GLLB-SC gives Sn₂Ge₂SeTe₃ (Cm) (-0.75% uniaxial strain along [001]) a direction-averaged hole mass m_h (harmonic mean) of 0.265 m_e.

Measurements on unstrained Ni3Fe (phase not stated) find an ordered moment of 2.97 μB (for Fe, ordered alloy, order about 0.9 assumed, neutron diffraction). PBE gives Ni3Fe (R-3m) (+1.5% biaxial strain in the (0001) plane) a N(E) within ~0.2 eV of E_F of 1.200 states/eV per atom, an average electron speed at the Fermi level of 2.685 10⁵ m/s, a spin polarisation of the electronic states near the Fermi level of -69.28 % and a largest single-site spin moment (m_max) of 2.508 Bohr magnetons.

PBEsol predicts that HfSiC₂ (P6₃mc) has a cell length a of 3.346 Å, a c-axis lattice parameter of 10.71 Å, a crystal density of 7.375 g cm⁻³, an average nearest-neighbor distance of 1.945 Å, a minimum distance from Hf to its nearest neighbors of 2.075 Å and a d_max from Hf to its first coordination shell of 2.225 Å.

PBE predicts that Cs3KRb2Cl3Br3 (Cmm2) (+1.2% biaxial strain in the (010) plane) has a cell length a of 5.973 Å, a length of lattice vector b of 17.52 Å, a c-axis lattice parameter of 8.482 Å, a crystal density of 3.571 g cm⁻³, an average nearest-neighbor distance of 3.545 Å and a minimum distance from Rb to its nearest neighbors of 3.498 Å.

PBE predicts that the beryllium cadmium zinc sulfide BeCdZn₆S₈ (P-42m) has a direction-averaged hole mass m_h (harmonic mean) of 0.413 m_e, a polycrystalline shear modulus in the Voigt-Reuss-Hill approximation of 32.29 GPa, an isotropic Young's modulus in the Voigt–Reuss–Hill (VRH) scheme of 83.91 GPa, an elastic stiffness constant C11 of 96.25 GPa and an elastic stiffness constant C12 of 55.26 GPa.

LDA predicts that Sr₃Fe₂O₅Br₂ (I4/mmm) (+2.25% uniaxial strain along [001], other dimensions held) has a total magnetic moment per atom of 0.63 Bohr magnetons per atom.

PW91 gives the Ru-Rh-Ni-Al compound Ru₂RhNiAl₄ (R-3m) a ΔE_f of -0.81 eV atom⁻¹.

MACE-MPA-0 (machine-learned potential) predicts that the niobium vanadium sulfide Nb₃V₃S₈ (Pm) (-1.2% biaxial strain in the (100) plane) has an E_strain of 2.702 meV per atom and an average in-plane stress (tensile positive) of -2.029 GPa.

PBE predicts that a sheet of TiS2 has an E_vac − E_VBM of 5.75 eV.

r2SCAN predicts that Ga7P4As2Sb (Cm) (remark: doubtful) has an average electron effective mass of 0.25 m_e.

MACE-MPA-0 (machine-learned potential) predicts that Pt4As7Sb (R3) has an elastic stiffness constant C44 of 69.20 GPa, an isotropic Poisson ratio (VRH) of 0.289, a longitudinal sound velocity v_l (polycrystalline) of 4.539 km/s, a polycrystalline shear wave velocity of 2.472 km/s and a Θ_D (elastic) of 307.3 K.

optB88-vdW predicts that the W-Mo compound W₂Mo₅ (C2/m) (-1% uniaxial strain along [001]) has a N(E) within ~0.2 eV of E_F of 0.579 states/eV per atom.

PBEsol predicts that NbW2ReS8 (Pmm2) (+1.6% uniaxial strain along [001], other dimensions held) (remark: doubtful) has an average electron effective mass of 0.70 m_e.

PBEsol gives NaAg2BN2 (I4/mmm) a N(E) within ~0.2 eV of E_F of 0.181 states/eV per atom.

PBE+D3(BJ) gives NbPCl (P-6m2) a N(E) within ~0.2 eV of E_F of 0.487 states/eV per atom.

Measurements on AlN (P63mc) at ambient pressure find a band gap of 6.28 eV. GW (G0W0 from PBE) gives B1 aluminum nitride (at 10 GPa) a theoretical E_gap of 6.36 eV.

r2SCAN predicts that Au3Si (Fm-3m) has a ΔE_f of 0.24 eV atom⁻¹.

PBEsol gives the Sc-Pd-Sn compound ScPdSn (F-43m) an elastic stiffness constant C44 of 32.98 GPa, an isotropic Poisson ratio (VRH) of 0.350, a longitudinal sound velocity v_l (polycrystalline) of 4.627 km/s, a polycrystalline shear wave velocity of 2.220 km/s and a Θ_D (elastic) of 269.0 K.

PBEsol predicts that ordered CGe₀.₅Si₂.₅ (Cm) has a volume of 15.1 Å^3/atom.

PBEsol gives the Fe-Co-Cu compound Fe₂CoCu (Pmmm) a total DOS at the Fermi energy of 0.908 states/eV per atom, an average electron speed at the Fermi level of 2.954 10⁵ m/s and a largest single-site spin moment (m_max) of 2.396 Bohr magnetons.

SevenNet-l3i5 (machine-learned potential) gives Bi4PO4I (C2/m) a volume of 20.5 Å^3/atom.

PET-MAD-S 1.6 (machine-learned potential) predicts that ordered Mg₀.₂Cd₀.₈O (P6₃mc) (+1.2% shear strain between [11-20] and [0001]) has an E_strain of 0.117 meV per atom and a shear stress τ of 0.203 GPa.

PET-MAD-S 1.6 (machine-learned potential) gives BaSrNBr (R3m) a polycrystalline shear modulus in the Voigt-Reuss-Hill approximation of 24.43 GPa, an isotropic Young's modulus in the Voigt–Reuss–Hill (VRH) scheme of 61.62 GPa, an elastic stiffness constant C11 of 75.33 GPa, an elastic stiffness constant C12 of 26.25 GPa, an elastic stiffness constant C13 of 25.75 GPa and an elastic stiffness constant C33 of 81.51 GPa.

PBEsol predicts that GaAlO3 (R3m) (-1% biaxial strain in the (0001) plane) has a cell length a of 3.056 Å, a c-axis lattice parameter of 35.47 Å, a crystal density of 5.025 g cm⁻³, an average nearest-neighbor distance of 1.893 Å, a minimum distance from O to its nearest neighbors of 1.765 Å and a d_max from O to its first coordination shell of 2.072 Å.

PBEsol predicts that the indium gallium aluminum nitride InGa₄AlN₆ (Cm) (+2% uniaxial strain along [100]) has a theoretical E_gap of 1.64 eV.

Experiment gives HfTiO4 (orthorhombic alpha-PbO2 type, disordered, Pbcn) a formation enthalpy of -2034 kJ/mol (powder, 298 K, oxide-melt solution calorimetry with tabulated oxide enthalpies). SevenNet-l3i5 (machine-learned potential) predicts that ordered Hf₀.₅Ti₀.₅O₂ (Pc) has a ΔE_f of -3.28 eV atom⁻¹.

PBEsol predicts that the yttrium gallium aluminum nitride Y₃GaAl₂N₆ (P3m1) has a crystal density of 4.622 g cm⁻³, an average nearest-neighbor distance of 2.006 Å, a cell length a of 3.458 Å, a c-axis lattice parameter of 32.93 Å and an average of the 4 shortest interatomic distances from the Y site of 2.192 Å.

HSE06@PBE predicts that ordered In₀.₂₅Ga₀.₇₅S (P3m1) has a theoretical lowest direct band-gap energy E_dir of 1.969 eV.

r2SCAN predicts that CsMnAs₃O₉ (R3) has a total magnetic moment per atom of 0.00 Bohr magnetons per atom.

rev-vdW-DF2 predicts that Al₂B₄N₃P₃ (Amm2) has a volume of 13.9 Å^3/atom.

r2SCAN predicts that the hafnium niobium nitride HfNb₅N₆ (P-6m2) has a volume of 11.0 Å^3/atom.

Experiment gives Lu2O3 (Ia-3) a band gap of 5.5 eV (optical edge). LDA gives lutetia (R-3c) a theoretical E_gap of 3.88 eV.